MACE-MPA-0 (machine-learned potential) run on LuCoH3 (space group Cmcm) finished: volume per atom = 8.5 Å³ per atom
DFT-r2SCAN run on SrRhGa (space group P4/nmm) finished: volume per atom = 23.9 Å³ per atom
PET-OMat-S (machine-learned potential) run on A15 Nb3Ge (space group Pm-3n) finished: volume per atom = 17.3 Å³ per atom; vs experiment: volume = 17.25 Å³/atom (diffraction)
DFT-r2SCAN run on MgGa2SiAs4 (space group I-42m) finished: volume per atom = 23.1 Å³ per atom
r2SCAN+D3(BJ) run on TaMoSe4 (space group C2/m) finished: volume per atom = 21.3 Å³ per atom
SevenNet-l3i5 (machine-learned potential) run on Cu2SnS3 (space group Imm2) finished: volume per atom = 20.5 Å³ per atom; vs experiment: Cu2SnS3 (Cc): volume = 20.06 Å³/atom (293 K, diffraction)
DFT-PBEsol run on NbV3Mo2Si2 (space group Pmm2) finished: volume per atom = 13.8 Å³ per atom
DFT-PBEsol run on InGa3BNP4 (space group Cm) finished: volume per atom = 17.2 Å³ per atom
DFT-HSE06 run on InAl3GaP3As2 (space group Cm) finished: volume per atom = 22.4 Å³ per atom
DFT-PBEsol run on Cu2HgGeSTe3 (space group Cm) finished: volume per atom = 25.7 Å³ per atom
DFT-r2SCAN run on MnNiFe6Co6 (space group Amm2) finished: volume per atom = 11.5 Å³ per atom
DFT-PBEsol run on NbWMo3 (space group I4mm) finished: volume per atom = 15.8 Å³ per atom
r2SCAN+D3(BJ) run on GaS (space group Amm2) finished: volume per atom = 21.4 Å³ per atom; vs experiment: GaS (P63/mmc): volume = 21.57 Å³/atom (diffraction)
rev-vdW-DF2 run on CoSbS3 (space group C2/m) finished: volume per atom = 19.8 Å³ per atom
r2SCAN+D3(BJ) run on BaSrPdAl (space group R3m) finished: volume per atom = 35.9 Å³ per atom
DFT-r2SCAN run on Sr2InAuN2 (space group P4mm) finished: volume per atom = 19.4 Å³ per atom